compound, space group, system, functional, remark, volume per atom [Å3/atom], experimental value
eta-AuSn4, Ccce, -, MACE-MPA-0 (machine-learned potential), -, 26.2, AuSn4 (Aea2): volume = 24.84 Å³/atom (diffraction)
Pb2GeSiO8, Pmmm, -, PBEsol, -, 11.5, -
AlB5N5P, P3m1, -, r²SCAN+D3(BJ), -, 9.2, -
ordered Cd0.5Hg0.5S, P3m1, -, Stillinger-Weber (force field), -, 25.0, -
Heusler InAg2Li, -, -, optB88-vdW, -, 18.2, volume = 17.72 Å³/atom (diffraction)
ordered Si0.5Sn0.5, Ama2, -, PBEsol, -, 26.9, -
AlGa2P3, P6_3mc, -, MACE-MPA-0 (machine-learned potential), -, 21.0, -
orthorhombic Cu3AsS4, -, under biaxial strain of -0.8% in the (001) plane, PBEsol+D3(BJ), -, 17.2, unstrained Cu3AsS4 (Pmn21): volume = 18.46 Å³/atom (diffraction)
C15 Laves phase Pd2Ba, Fd-3m, -, RPBE, -, 23.2, -
CuAg2Mn3, P3m1, -, PBE, doubtful, 14.9, -
GaCu2Ag3Ni2, Pmmm, under biaxial strain of -3% in the (001) plane, PET-OMat-S (machine-learned potential), -, 13.8, -
FeScLa2O6, P4/mmm, under 9 GPa pressure, PET-OMat-S (machine-learned potential), -, 11.9, -